1. WMoN₂ (P3̄m1, trigonal), +1% biaxial strain parallel to (101̄0): DFT-PBEsol lattice constant c 5.753 Å, D_calc 12.76 g/cc, average distance from each atom to its closest neighbor 2.175 Å, shortest bond length from Mo to its first coordination sphere 2.181 Å, first-shell Mo bond distance (max.) 2.185 Å, strain perpendicular to the (101̄0) plane -0.748 %
2. LuAuGe (P6₃mc, hexagonal), +1% strain along [0001], no Poisson relaxation: DFT-PBE computed Eg 0.00 eV
3. HfSnO₄ (P2₁/m, monoclinic): DFT-PBEsol volume per atom 11.6 Å³ per atom
4. zinc-blende InP (F-43m): TPSS modulus of rigidity (Hill average) 30.75 GPa, VRH-averaged elastic modulus E 78.81 GPa, elastic modulus C11 86.58 GPa, elastic modulus C12 46.80 GPa, elastic modulus C44 41.19 GPa; vs lab value: shear modulus = 34.3 GPa (isotropic average of measured elastic constants), Young's modulus = 93.8 GPa (zincblende, isotropic polycrystal average), C11 = 101.1 GPa, C12 = 56.1 GPa (298 K), C44 = 46 GPa (single crystal, 298 K)
5. SiSn (R3m, rhombohedral), -2% biaxial strain parallel to (0001): DFT-PBEsol strain perpendicular to the (0001) plane 0.935 %
6. In₂SeS (R3m, rhombohedral), at p = 6 GPa: PET-OMat-S+D3(BJ) (machine-learned potential) volume per atom 24.3 Å³ per atom
7. zinc-blende AlP, uniaxial strain ∥ [110]: +1.2%: DFT-PBE volume per atom 21.0 Å³ per atom
8. GeSi₃O₈ (C2/m, monoclinic), +1% biaxial strain parallel to (100): WC direction-averaged hole mass mh (harmonic mean) 1.264 m_e
9. Sb₂Te₃, atomically thin sheet: DFT-r2SCAN valence band maximum below the vacuum level 5.00 eV
10. InAlP₂ (P4̄m2, tetragonal), -1% biaxial strain parallel to (001): GW (G0W0 from PBE) computed Eg (direct) 2.454 eV; vs lab value: In0.5Al0.5P (zincblende random alloy, F-43m): smallest direct gap = 2.6 eV (film, low-temperature optical absorption)
11. rhombohedral BiAlO₃: PW91 me* 0.42 m_e
12. TaMo₅ (P2/m, monoclinic): BLYP electronic density of states near the Fermi level (within about 0.2 eV) 0.547 states/eV per atom
13. Ho₂VMn₅B₂ (P4/mbm, tetragonal): DFT-PBE formation energy -0.12 eV per atom
14. Ba₂SnPbO₆ (P4/mmm, tetragonal): DFT-PBE volume per atom 15.6 Å³ per atom
15. Ti₃NbO₈ (P4̄m2, tetragonal): DFT-PBE electronic density of states near the Fermi level (within about 0.4 eV) 0.384 states/eV per atom, spin polarization around the Fermi energy 53.72 %, largest atomic spin magnetic moment 0.268 μ_B
16. Mg₂SnSiO₆ (Cm, monoclinic): SevenNet-l3i5 (machine-learned potential) bulk elastic modulus 85 GPa
17. Al3PAs2 (Imm2): PBE0@PBE computed Eg 2.76 eV
18. NbSF₂ (P4/mmm, tetragonal): DFT-PBEsol unit-cell edge length a 4.052 Å, lattice constant c 4.677 Å, D_calc 3.525 g/cc, average distance from each atom to its closest neighbor 2.104 Å
19. Cd₄Se₃Te (P3m1, trigonal), uniaxial strain ∥ [0001]: +1.5%: DFT-r2SCAN lowest optical phonon frequency at Γ (imaginary shown as negative) 25.18 1/cm
20. Co₃IrCr₃C₇ (Cmcm, orthorhombic): DFT-PBE largest atomic spin magnetic moment 1.560 μ_B
21. ZnGeAs2 (P-4m2): DFT-PBE ΔE (vs. I4̄2d phase) 25.46 meV per atom
22. CrOF, atomically thin sheet: DFT-r2SCAN EA 4.93 eV
23. Si₅C₇ (Cm, monoclinic), +1% biaxial strain parallel to (010): DFT-r2SCAN first-shell Si bond distance (max.) 2.768 Å, strain perpendicular to the (010) plane -0.061 %
24. WMoTeSe3 (P1), +2% uniaxial strain along [001]: rVV10 (remark: doubtful: it relaxed to a cell whose proportions differ from the given one's by over 8%) computed Eg (direct) 0.999 eV
25. Mg₂HfSnO₆ (P4/mmm, tetragonal): DFT-PBEsol me* 0.25 m_e
26. Mo3SnS4Se4 (Pmm2), -0.75% biaxial strain in the (010) plane: PBE+D3(BJ) unit-cell edge length a 3.219 Å, b lattice parameter 12.43 Å, lattice constant c 5.916 Å, D_calc 5.969 g/cc, average distance from each atom to its closest neighbor 2.468 Å, shortest bond length from Se to its first coordination sphere 2.532 Å
27. GeS, atomically thin sheet, biaxially strained in plane by +1.2%: DFT (LDA) me* 0.46 m_e
28. MgTi₄O₈ (R3̄m, rhombohedral), +0.5% biaxial strain parallel to (0001): DFT (LDA) electronic density of states near the Fermi level (within about 0.4 eV) 0.335 states/eV per atom, energy relative to the unstrained structure 0.538 meV per atom, average of the two in-plane principal stresses (tension taken as positive) 1.723 GPa
29. BaPbZr₂O₆ (P4/mmm, tetragonal): DFT-PBEsol D_calc 7.148 g/cc, average distance from each atom to its closest neighbor 2.256 Å, unit-cell edge length a 5.892 Å, lattice constant c 4.169 Å, ⟨dNN⟩ (Pb site, 12-fold coordination) 2.948 Å
30. delta-WN (P-6m2), -1.5% biaxial strain in the (11-20) plane: CHGNet 0.3.0 (machine-learned potential) volume per atom 10.3 Å³ per atom; vs lab value: unstrained WN (P-6m2): volume = 10.23 Å³/atom (diffraction)
31. Co₃Ni₂Ag (P3̄m1, trigonal): DFT-PBE computed Eg 0.00 eV
32. tetragonal rutile VO₂: AM05 net magnetization 0.32 μ_B/atom